Calculated properties

BeCu2GeTe4 (I-4), temperature: 300 | Boltzmann equation in PET-MAD, on a structure that the potential relaxed and DFT didn't | wave-like tunneling fraction of κ_L at 300 K from the Boltzmann transport equation with a machine learning potential 0.44 % | Γ_4ph/Γ_total of heat-carrying modes (300 K, BTE, ML potential) 13.5 % | mean free path above which phonons carry half of the heat at 300 K (Boltzmann transport, machine-learned potential) 219.4 nm | lattice thermal conductivity along the a axis at 300 K from the Boltzmann transport equation with a machine learning interatomic potential 13.22 W/mK | b-axis lattice thermal conductivity at 300 K (machine-learned interatomic potential, phonon BTE) 13.22 W/mK | MLIP-based BTE lattice thermal conductivity along c at 300 K 12.64 W/mK
CeSiO4 (I4_1/amd) | r2SCAN0 | computed VBM–CBM gap 4.4 eV
Ba2Si3O8 (P2_1/c) | r²SCAN | net magnetic moment μ 0.0 μB/atom
Ti-Nb-Mo compound TiNb4Mo3 (Pmmm) | PBEsol | line resistivity at 8 nm linewidth and 300 K (square cross-section) 19.6 μΩ-cm
marcasite-type RuAs2, (101) slab | r²SCAN | surface energy 1.4 J m⁻²
strontium tungsten nitride (SrWN3) (P1) | a fit to the RPA's screening (on r2SCAN's bands) | inverse screening length μ 1.38 Å⁻¹
Zr-Fe-Al compound ZrFe4Al8 (I4/mmm) | phonons alone in PBEsol, with the spins held in order, at 300 K | mean free path of conduction electrons at 300 K limited by lattice vibrations alone 11.9 nm | ρ_ph(300 K) 20.18 μΩ-cm
Pd-Ga-Bi compound Pd5GaBi (P4/mmm) | r²SCAN | theoretical density 11.47 g/cc | formation energy with respect to competing phases 32 meV/atom | cohesive energy per atom 4.04 eV/atom | density of states at the Fermi energy 0.24 per eV per atom
tungsten manganese carbide (W3Mn20C6) (R-3m) | r2SCAN, for the best-conducting or the mean polarisation (remark: above a zero of ε1 at 2.62 eV that is too damped to count) | lowest plasmon energy (best-conducting or mean polarization) 23.06 eV
La-Rh compound La2Rh (Pnma) | r²SCAN | net magnetic moment μ 0.0 μB/atom
Sc-Pt compound ScPt2 (Fd-3m) | r2SCAN, from the Fermi surface | ⟨ω_p⟩ 3.90 eV
niobium arsenide (NbAs) (I4_1md) | r2SCAN+rVV10 | computed VBM–CBM gap 0.0 eV; vs measured: band gap 0 eV (metallic, no gap)